At the DFT-HSE06 level, Ga2SiO5 [No. 63] shows a strong optical absorption onset E_onset at 10 μm⁻¹ of 6.497 eV, a power reflection coefficient at 589 nm of 7.832 %, a n(589 nm) of 1.777, a k (589 nm) of 0.000, a n(193 nm) of 2.086 and a k (193 nm) of 0.133.

According to LAK, IrSn [No. 166] has a computed bandgap of 0.00 eV.

At the DFT-PBEsol level, Be3N2 [No. 194] ((0001) in-plane biaxial strain of +3%) shows a m_e* of 0.35 m_e.

According to AM05, CdAl2B6 [No. 191] has a volume of 9.3 Å^3/atom.

According to PET-OMat-S (machine-learned potential), Sc2ZrIn [P4/mmm] has a formation enthalpy of -0.25 eV per atom.

At the DFT (LDA) level, W3Pt2Ni [No. 123] shows a bulk modulus K of 339 GPa.

As measured, unstrained WN (P-6m2) has a volume of 10.23 Å³/atom (diffraction). According to DFT (LDA), δ-WN (under uniaxial strain of +4.5% in the [0001] direction) has a volume of 10.1 Å^3/atom.

At the rigid-ion Morse (force field) level, theta-Al2O3 [C2/m] (+2.4% uniaxial strain along [100]) shows a strain energy per atom of 2.357 meV/atom and a tension-positive uniaxial stress of 3.658 GPa.

According to MACE-MPA-0 (machine-learned potential), Hf3NbRu3Co [No. 38] has a formation enthalpy of -0.55 eV per atom.

At the DFT-HSE06 level, Li2ZnBr2I2 [No. 1] (under uniaxial strain of +1% in the [010] direction) shows a longest Br–X distance (X = first-shell neighbor) of 2.546 Å and an average Poisson strain of -0.386 %.

According to DD-PBE0, C20H17ClN2O4 [No. 1] (at 4.5 GPa) has a computed E_g (direct) of 4.929 eV.

At the DFT-r2SCAN level, Mn2NiMoO6 [No. 146] (at 4 GPa) (remark: doubtful) shows a N(E) within ~0.2 eV of E_F of 0.411 states/eV per atom and a largest atomic spin magnetic moment of 4.212 μB.

At the DFT (LDA) level, Nb2PdTe4 [No. 12] shows a N(E) within ~0.2 eV of E_F of 0.584 states/eV per atom.

According to PBEsol+DMFT, MgVBr6 [No. 148] has a largest paramagnetic-state d-shell local moment at long times of 1.214 μB, an instantaneous d-shell moment (maximum over sites) of 1.885 μB and a quasi-particle mass in units of the bare band mass of 2.418.

At the SevenNet-l3i5 (machine-learned potential) level, Hf3In5 [No. 47] shows a formation enthalpy of -0.12 eV per atom.

At the DFT-PBEsol level, double perovskite Ba2ZnWO6 shows a G_H of 62.71 GPa, a Hill-averaged Young's modulus of 164.2 GPa, an elastic modulus C11 of 197.7 GPa, an elastic modulus C12 of 116.1 GPa and an elastic modulus C44 of 83.67 GPa.

At the DFT-PBEsol level, Sr4Sb2Se [No. 139] shows a lowest zone-center optical phonon frequency (negative if imaginary) of -39.21 cm⁻¹.

At the DFT-r2SCAN level, MgVF5 [No. 15] (cell parameters taken from MgInF5) (remark: doubtful) shows a computed bandgap of 0.62 eV.

At the DFT-r2SCAN level, α-Sn2P2O7 shows a m_e* of 0.77 m_e.

According to rVV10, V2TiReS8 [No. 25] has a lowest zone-center optical phonon frequency (negative if imaginary) of 27.57 cm⁻¹.

At the DFT (LDA) level, In3AuAl3Ge2 [P-62m] (remark: doubtful) shows a N(E) within ~0.2 eV of E_F of 0.370 states/eV per atom.

According to rev-vdW-DF2, Nb2MoSe6 [No. 12] (remark: doubtful: it includes the strain energy of another functional's geometry) has a formation enthalpy of -0.74 eV per atom.

At the WC level, Ta2Co6B [No. 225] (spin-unpolarized) (remark: doubtful: it includes the strain energy of another functional's geometry) shows an E − E(FM start) of 0.33 meV per Co atom.

According to MS1, Mg3Pt3Cu2 [No. 71] has a N(E) within ~0.2 eV of E_F of 0.379 states/eV per atom.